Simulation summary

monoclinic NbW₃S₇Se (space group #6) (-2% (001) biaxial strain) was studied in r2SCAN+rVV10, where its computed band gap equals 0.00 eV.
Experiment gives unstrained AlCu (body-centered orthorhombic) a band gap of 0 eV (metallic, no gap). Within r²SCAN, tetragonal AlCu (space group #123) (+2% (110) biaxial strain) is found to have a computed band gap of 0.00 eV.
In the lab, unstrained HfO2 (amorphous) shows a band gap of 5.7 eV (electron energy loss spectroscopy). Within HSE06@PBE, monoclinic HfO₂ (hafnia) (space group #12) (-0.8% (100) biaxial strain) is found to have a computed band gap of 6.87 eV.
An atomically thin sheet of In₂TeSe (biaxial strain ε∥ = +1.5%) was studied in HSEsol (remark: doubtful: the step to a band edge, which was taken from another method's bands, may not hold here), where its computed band gap equals 1.68 eV.
Within HSE06@PBE, ZrSi2O6 (space group C222) is found to have a computed band gap of 6.73 eV.
cubic KSrLaWO₆ (space group #216) was studied in r²SCAN, where its computed band gap equals 2.62 eV.
Within PBE0@PBE, Pb3Ge3WO12 (space group R3) (+2% biaxial strain in the (0001) plane, other dimensions held) is found to have a computed band gap of 5.78 eV.
orthorhombic Ba₂OCl₂ (space group #65) was studied in PBE, where its computed band gap equals 2.92 eV.
Within PBE, CsGeI2Br (space group Pmmm) (+0.8% biaxial strain in the (001) plane) is found to have a computed band gap of 1.40 eV.
trigonal Ga₄TeSe₃ (space group #156) (-1% (0001) biaxial strain) was studied in r2SCAN+D4, where its computed band gap equals 1.00 eV.
Within RPBE, cubic BaSrZrSnO₆ (space group #216) (+2.4% (001) biaxial strain) is found to have a computed band gap of 3.84 eV.
Within HSE06@PBE, orthorhombic BeBrCl (space group #55) (-3% strain along [001], no Poisson relaxation) is found to have a computed band gap of 6.82 eV.
trigonal In₂AlAs₂Sb (space group #156) (at p = 4 GPa) was studied in SCAN, where its computed band gap equals 0.00 eV.
Within PBEsol, CdHgSe2 (space group Pmn21) is found to have a computed band gap of 0.00 eV.
Experimentally, unstrained ZnIn2Se4 (I-4) has a band gap of 1.82 eV. defect chalcopyrite zinc indium selenide (+2.25% (001) biaxial strain) was studied in r²SCAN, where its computed band gap equals 1.45 eV.
monoclinic HgZn₅S₆ (space group #6) was studied in HSE06@PBE, where its computed band gap equals 2.42 eV.